Computed values

According to PET-OMAD-S (machine-learned potential), HfTaSi4 in F222, No. 22 has a formation energy from the elements of -0.59 eV per atom. At the PBE+D3(BJ) level, ZrTiS2Se2 in P3m1 (-4.5% biaxial strain in the (0001) plane) shows a volume per atom of 19.7 Å³/atom. According to DFT-PBEsol, KBa2Bi3O9 in P-3m1 (on the lattice of KBa2Nb3O9) has an electronic density of states near the Fermi level (within about 0.4 eV) of 0.081 states/eV per atom. According to SCAN, ordered Sn0.4Si0.6 in Cm, No. 8 (remark: doubtful: the gap is so narrow that the bands may be crossed or inverted) has a calculated lowest direct bandgap of 0.133 eV. At the PET-OMat-S (machine-learned potential) level, CoAl5 in P2/m, No. 10 (+2% equibiaxial strain in (001)) shows a volume per atom of 15.0 Å³/atom. According to DFT-PBEsol, rock-salt scandium(III) nitride in Fm-3m, No. 225 has a bulk modulus B0 of 215 GPa. When it is measured, the bulk modulus is 221 GPa (powder, synchrotron XRD in a diamond anvil cell to 53.9 GPa). According to DFT-PBEsol, IrCu2 in I4/mmm, No. 139 (-1% equibiaxial strain in (110)) has an electronic density of states near the Fermi level (within about 0.2 eV) of 0.903 states/eV per atom, an average Fermi velocity of 3.729 10⁵ m/s and a strain energy per atom of 2.596 meV per atom. According to PBE+D3, Ga3PAsSb in Imm2 (-1.2% uniaxial strain along [001]) has a calculated lowest direct bandgap of 0.476 eV. According to MS2, indium(II) selenide in P63/mmc, No. 194 (remark: doubtful: it includes the strain energy of another functional's geometry) has a formation energy from the elements of -0.38 eV per atom. Measurements on InSe (rhombohedral, R3m) find a formation enthalpy of -118 kJ/mol (298 K). According to vdW-DF-cx, W2Co2CuAl3 in Pmmm, No. 47 (-0.75% equibiaxial strain in (100)) has an electronic density of states near the Fermi level (within about 0.2 eV) of 0.756 states/eV per atom. At the PBE0 level, SiSe2 in P3121 (+1% biaxial strain in the (0001) plane, other dimensions held) shows a calculated band gap Eg of 3.12 eV. In experiments on unstrained SiSe2 (phase not stated), the band gap is 2.4 eV. At the DFT-PBEsol level, BeCo2Ge in Fm-3m, No. 225 shows a density ρ of 8.273 g/cm³, a mean nearest-neighbor separation of 2.352 Å, an a-axis lattice constant of 5.431 Å and an average Be-site bond length (8 nearest neighbors) of 2.352 Å. In experiments on BeCo2Ge (Fm-3m), a = 5.46 Å (MnCu2Al type (L2_1)). At the rigid-ion Morse (force field) level, Ti2GeSiO8 in C2/m (remark: without LO-TO splitting) shows a highest optical phonon frequency at Γ of 942 cm-1. At the DFT-r2SCAN level, CdCl2-type nickelous chloride (-3% equibiaxial strain in (0001)) shows a largest atomic spin magnetic moment of 1.546 μ_B. Experimentally, unstrained NiCl2 (R-3m) has an ordered moment of 2.11 μB (for Ni). According to DFT-PBEsol, NbMoCN in P3m1, No. 156 (P3m1-ordered, unlike-pair fraction 62%) (remark: doubtful: it includes the strain energy of another functional's geometry) has an E_rel (reference: P3m1 ordering, 25% unlike pairs) of 12.62 meV per atom. According to DFT-r2SCAN, a nanosheet of aluminium monoselenide (+1.5% uniaxial strain along the shortest lattice vector, other dimensions fixed) has a mean nearest-neighbor separation of 2.462 Å, a separation of the outermost nuclei along the surface normal of 3.152 Å, a shortest center-to-vertex distance in the Se coordination polyhedron of 2.462 Å and a longest Se bond length in the first coordination shell of 2.476 Å. At the DFT-PBE level, Ni3Cu3Sn2 in Pm, No. 6 (-3% equibiaxial strain in (001)) shows an electronic density of states near the Fermi level (within about 0.2 eV) of 0.490 states/eV per atom, a strain energy per atom of 14.90 meV per atom and an avg. in-plane stress (+ = tension) of -5.252 GPa. According to DFT-r2SCAN, Zr2SnGeO8 in I-42m has a C33 of 323.8 GPa and a C44 of 44.83 GPa. According to HSE06@PBE, ordered Mg0.25Zn0.75O in P3m1, No. 156 has a calculated lowest direct bandgap of 2.878 eV. As measured, Mg0.25Zn0.75O (alloy, wurtzite, P63mc) has a band gap of 3.8 eV (film, 300 K, optical absorption). At the DFT-PBEsol level, MnCoSn2 in Fm-3m, No. 225 (remark: not the ground state) shows an a-axis lattice constant of 6.310 Å, a density ρ of 9.287 g/cm³, a mean nearest-neighbor separation of 2.732 Å, a shortest center-to-vertex distance in the Mn coordination polyhedron of 2.732 Å and a longest Mn bond length in the first coordination shell of 2.732 Å. According to PBE+U, TbGdPt2Si4 in Immm, No. 71 has an a-axis lattice constant of 4.290 Å, a b lattice parameter of 8.531 Å and a c-axis lattice parameter of 16.03 Å. At the DFT-PBEsol level, FeCoPdCu in Pmmm, No. 47 (-1.5% equibiaxial strain in (001)) shows a longest Pd bond length in the first coordination shell of 2.638 Å and a lattice strain Δd/d0 of the (001) planes of 1.570 %. According to DFT-PBE, L12 MgAg3 in Pm-3m, No. 221 has a volume per atom of 18.0 Å³/atom. In experiments on MgAg3 (Pm-3m), the volume is 17.34 Å³/atom (diffraction). According to DFT (LDA), ZnPb4SSe4 in I4mm (remark: doubtful: the gap is so narrow that the bands may be crossed or inverted) has a calculated band gap Eg of 0.03 eV. At the DFT-PBE level, AuLiZn2 in Fm-3m, No. 225 shows a density ρ of 9.184 g/cm³, a mean nearest-neighbor separation of 2.699 Å, an a-axis lattice constant of 6.232 Å and an average Li-site bond length (8 nearest neighbors) of 2.699 Å. At the SevenNet-0 (machine-learned potential) level, ScTaO2S2 in R-3m shows a lowest q = 0 optical phonon frequency ν_opt (minus sign if imaginary) of -253.6 cm-1. According to HSE06@PBE, KLiTa2O6 in Cmmm, No. 65 has a calculated band gap Eg of 4.01 eV. At the DFT-PBEsol level, BaZrO2Se in P4/mmm, No. 123 shows a calculated band gap Eg of 1.65 eV. According to GFN1-xTB (tight binding), Ti2CN in P3m1, No. 156 (-2.4% [0001] uniaxial strain) has a volume per atom of 9.4 Å³/atom. At the LDA (VWN) level, Y2GaN3 in I4/mmm shows an average electron effective mass of 0.23 m_e. At the PET-OMat-S (machine-learned potential) level, CoPtGeSi in P4mm (remark: without LO-TO splitting) shows a highest optical phonon frequency at Γ of 370 cm-1. At the DFT-r2SCAN level, Cu2CdSnO4 in P312, No. 149 shows an electronic density of states near the Fermi level (within about 0.4 eV) of 0.143 states/eV per atom.